Calculated properties

PBE run on Ge3SnTi2O9 in P4/mmm finished: average volume per atom = 12.3 Å³/atom
PBE run on PtTe2, isolated sheet finished: ionization potential (IP) = 4.24 eV
PBE run on LiNbBr3 in P63/mmc, No. 194 finished: calculated VBM–CBM gap = 0.00 eV
r2SCAN run on tetragonal WO3 in P4/ncc, No. 130, +3.6% biaxial strain parallel to (001) finished: εzz (z normal to the (001) plane) = -1.788 %
LDA run on defect chalcopyrite CdGa2Se4, +3% biaxial strain parallel to (001) finished: average volume per atom = 25.1 Å³/atom [lab value: unstrained CdGa2Se4 (I-4): volume = 25.28 Å³/atom (diffraction)]
PBE+D3(BJ) run on Cd7S3Se2Te2 in Imm2, +1% biaxial strain in the (010) plane finished: calculated VBM–CBM gap = 0.45 eV
PET-OMAD-S (machine-learned potential) run on BeZn4Te5 in I-4m2, No. 119 finished: bulk modulus B = 50 GPa
PBE run on HfZr2Ti2N5 in C2/m, No. 12, +1% biaxial strain parallel to (001) finished: calculated VBM–CBM gap = 0.00 eV
MACE-MPA-0 (machine-learned potential) run on dhcp Co in P63/mmc, No. 194 (remark: without LO-TO splitting) finished: ω_max(Γ) = 240 1/cm
LDA run on LiCa2LaTi4O12 in I4/mmm, No. 139, under an applied pressure of 16 GPa (remark: doubtful) finished: hole eff. mass (directional harmonic avg.) = 1.866 mₑ
PBE0@PBE run on beta-NaFeO2-type MgSiN2, +2.4% biaxial strain parallel to (010) finished: calculated Eg^dir = 6.263 eV [lab value: MgSiN2 (Pna21): smallest direct gap = 6.35 eV (film, optical transmittance)]
LDA run on CdBr2, isolated sheet, cell parameters taken from CdCl2 finished: hole eff. mass (directional harmonic avg.) = 0.656 mₑ
PET-MAD-S 1.6 (machine-learned potential) run on LiBaBi in P-6m2, No. 187 (remark: without LO-TO splitting) finished: ω_max(Γ) = 318 1/cm
PET-OMat-S (machine-learned potential) run on Sn3GeO8 in Pmmm, No. 47 finished: average volume per atom = 11.9 Å³/atom
MACE-MPA-0 (machine-learned potential) run on HfZrAlN3 in P3m1 finished: minimum optical phonon frequency ω_min at the Γ point (imaginary modes negative) = 99.25 1/cm
rSCAN run on Nb7NiSi8 in Pm, No. 6 (remark: doubtful: it includes the strain energy of another functional's geometry) finished: E_form = -0.52 eV per atom